DFT results

ordered PdIn1.25Ga0.75 (space group P-43m, cubic) by MACE-MPA-0 (machine-learned potential) => lowest zone-center optical phonon frequency (negative if imaginary) 53.61 cm^-1
WSiC2 (space group P-4m2, tetragonal) by PBE => basal-plane resistivity scaling figure of merit (ρ_0λ) 7.253 10⁻¹⁶ Ω m², ρλ figure of merit for c-axis transport 8.719 10⁻¹⁶ Ω m²
MnRuPtNi5 (space group Immm, orthorhombic) by PET-OMat-S (machine-learned potential) => lowest zone-center optical phonon frequency (negative if imaginary) 91.88 cm^-1
Sn3CGe2 (space group P3m1) by LDA (remark: doubtful: it includes the strain energy of another functional's geometry) => formation energy 0.53 eV/atom
Sb2B3As5 (space group Fmm2), at 0.5 GPa by rev-vdW-DF2 (remark: doubtful) => lattice parameter a 5.600 Å, c-axis length 7.076 Å
CoPd (space group R-3m, rhombohedral), (10-10) biaxial strain, ε = -0.75% by MACE-MPA-0 (machine-learned potential) => total energy per atom referenced to zero strain 1.541 meV per atom, average in-plane stress (tensile positive) -2.476 GPa
SnSi2Ge3 (space group Imm2), -0.5% uniaxial strain along [001] by PBEsol (remark: without LO-TO splitting) => maximum zone-center phonon frequency (no LO-TO splitting) 401 cm^-1
ordered PbS0.6Te0.4 (space group I4/mmm, tetragonal), +1.5% (110) biaxial strain, out-of-plane dimension fixed by LDA => total energy per atom referenced to zero strain 5.712 meV per atom, average in-plane stress (tensile positive) 2.120 GPa
Co4Ni3Cu (space group Pmmm), -3% uniaxial strain along [010] by LDA => mean density of states in a window of roughly ±0.2 eV centred on E_F 1.249 states/eV per atom, spin polarisation of the electronic states near the Fermi level -73.10 %, largest on-site spin moment 1.594 μ_B, total energy per atom referenced to zero strain 6.013 meV per atom, applied uniaxial stress (σ > 0 for tension) -5.902 GPa
14H-SiC (space group P3m1, trigonal), (10-10) biaxial strain, ε = +1.5% by GFN1-xTB (tight binding) => mean atomic volume 11.5 Å³/atom; vs lab value: unstrained SiC (P3m1): volume = 10.35 Å³/atom (diffraction)
Al2ScN3 (space group P3m1, trigonal), under uniaxial strain of +1.5% in the [1-100] direction by AM05 => m_h* (harmonic average over directions) 2.132 m0
W3Ti2 (space group C2/m, monoclinic) by PET-MAD-S 1.6 (machine-learned potential) => mean atomic volume 16.0 Å³/atom
GeSi5 (space group P3m1) by GFN1-xTB (tight binding) => mean atomic volume 22.3 Å³/atom
K2MnF4 (space group I4/mmm) by r2SCAN+rVV10 => electron effective mass 0.54 m0
LiBiTi2O6 (space group R3, rhombohedral) by PBEsol => m_h* (harmonic average over directions) 1.992 m0
MnFe2Pd3Ni6 (space group Pmm2, orthorhombic), (001) biaxial strain, ε = +0.8% by PBEsol => maximum first-shell Mn–neighbour separation r_max 2.604 Å, relative change in the (001) interplanar spacing -0.907 %
RhCo3Si4 (space group R3, rhombohedral) by PBE (remark: doubtful) => G_H 100.8 GPa, Hill Young's modulus E_H 261.6 GPa, elastic constant C11 346.2 GPa, elastic constant C12 144.4 GPa, elastic constant C13 146.9 GPa, elastic constant C33 370.1 GPa
CrTiCN (space group Cm), +1.5% biaxial strain in the (001) plane, other dimensions held by PBEsol => net spin moment 0.00 Bohr magnetons per atom
LaBiAl2O6 (space group P4/nbm, tetragonal) by PBE (remark: doubtful: it includes the strain energy of another functional's geometry) => formation energy -2.56 eV/atom
L12 Ni3Al by PBE => mean atomic volume 11.3 Å³/atom
SiO2 (space group Pna2_1, orthorhombic), under uniaxial strain of +1.5% in the [001] direction by non-SCC DFTB (tight binding) => total energy per atom referenced to zero strain 0.661 meV per atom, applied uniaxial stress (σ > 0 for tension) 1.044 GPa
Ce3GaBr3 (space group Pm-3m) by PBE => net spin moment 0.48 Bohr magnetons per atom
NbWMo (space group P3m1, trigonal) by MACE-MPA-0 (machine-learned potential) => formation energy -0.06 eV/atom
Ga2AlB3N6 (space group R3, rhombohedral), at p = 3 GPa by r2SCAN+rVV10 => m_h* (harmonic average over directions) 1.087 m0